DFT results

SevenNet-l3i5 (machine-learned potential) gives tetragonal FeLaMg<sub>2</sub>Ba (#123) a volume of 30.1 Å³/atom. PBEsol gives triclinic Sn<sub>2</sub>LiCl<sub>5</sub> (#1) (+1% biaxial strain in the (001) plane) a volume of 27.1 Å³/atom. HSE06+D3 predicts that tetragonal XeF<sub>2</sub> (#139) (+0.75% uniaxial strain along [001]) has a volume of 23.1 Å³/atom. PBEsol predicts that Ni2Cu (P-3m1) has a volume of 10.7 Å³/atom. r2SCAN gives monoclinic MoTa<sub>2</sub>Ge<sub>2</sub>Si<sub>4</sub> (#5) a volume of 14.6 Å³/atom. r2SCAN+D3(BJ) gives C10H10Cl4N2Pt (C2/m) (at 3 GPa) a volume of 10.2 Å³/atom. Experimentally, C10H10Cl4N2Pt (C2/m) at ambient pressure has a volume of 11.74 Å³/atom (173 K, diffraction). r2SCAN gives In5BN5As (Cm) (remark: doubtful: the cells may differ in a second way, such as a distortion that only some of them made, so their differences needn't come from the stated change) a volume of 16.5 Å³/atom. LDA predicts that rhombohedral InBi<sub>3</sub>S<sub>6</sub> (#160) (at 1 GPa) has a volume of 23.3 Å³/atom. r2SCAN+D3(BJ) gives trigonal TeP<sub>2</sub> (#164) (at 1 GPa) a volume of 20.5 Å³/atom. vdW-DF3-opt1 gives hexagonal CuLaGe (#187) (-0.75% biaxial strain in the (0001) plane) a volume of 21.1 Å³/atom. r2SCAN gives Ba3SiSe (Imma) a volume of 43.6 Å³/atom. r2SCAN predicts that monoclinic NbTaCN (#12) has a volume of 11.1 Å³/atom. r2SCAN gives Hf4FeCuP2 (Pm) (+2% uniaxial strain along [001]) a volume of 16.4 Å³/atom. rVV10 predicts that Nb2Mo3Se10 (Cm) has a volume of 21.8 Å³/atom. PBEsol gives cubic SnCuZr<sub>6</sub> (#200) a volume of 20.5 Å³/atom. r2SCAN+rVV10 gives cubic Sr (#229) a volume of 54.3 Å³/atom. As measured, Sr (Fm-3m) has a volume of 56.32 Å³/atom (diffraction). BEEF-vdW predicts that monoclinic Zr<sub>4</sub>N<sub>3</sub> (#12) has a volume of 14.0 Å³/atom. PBEsol predicts that rhombohedral ZrKS<sub>2</sub> (#166) has a volume of 21.7 Å³/atom. SCAN+rVV10 predicts that tetragonal NiMnYP<sub>2</sub> (#119) has a volume of 13.8 Å³/atom. PBEsol predicts that orthorhombic In<sub>2</sub>NiYb (#63) has a volume of 20.2 Å³/atom. Experimentally, In2NiYb (Cmcm) has a volume of 21.08 Å³/atom (diffraction). PBEsol gives monoclinic CrNa<sub>3</sub>H<sub>6</sub> (#12) a volume of 11.0 Å³/atom. SCAN predicts that trigonal HfBaN<sub>2</sub>O<sub>8</sub> (#164) has a volume of 13.2 Å³/atom. SevenNet-l3i5 (machine-learned potential) gives monoclinic AuAg<sub>7</sub>Ca<sub>2</sub>P<sub>4</sub> (#6) (-2.4% biaxial strain in the (001) plane) a volume of 18.9 Å³/atom. LDA predicts that monoclinic CdSnMg<sub>2</sub>S<sub>4</sub> (#12) has a volume of 19.4 Å³/atom. PBEsol gives Ti2TaMo5 (I4/mmm) a volume of 15.5 Å³/atom. MACE-MPA-0 (machine-learned potential) predicts that PtPd5As (P4/mmm) (-1.5% biaxial strain in the (001) plane) has a volume of 15.8 Å³/atom. vdW-DF-cx gives hexagonal InTi<sub>4</sub>N<sub>2</sub>S (#187) a volume of 13.0 Å³/atom. r2SCAN+rVV10 predicts that monoclinic MoSnSe<sub>4</sub> (#12) has a volume of 23.8 Å³/atom. r2SCAN predicts that rhombohedral Mo<sub>6</sub>Nb (#166) (+2.4% biaxial strain in the (0001) plane) has a volume of 16.4 Å³/atom. PET-OMat-S (machine-learned potential) gives Cu3IrAl8 (Pm-3m) a volume of 16.4 Å³/atom. LAK predicts that monoclinic NbInO<sub>4</sub> (#13) (+1.5% uniaxial strain along [010]) has a volume of 12.7 Å³/atom. In experiments on unstrained NbInO4 (P2/c), the volume is 11.96 Å³/atom (diffraction). r2SCAN gives TiP-type HfAs a volume of 19.7 Å³/atom.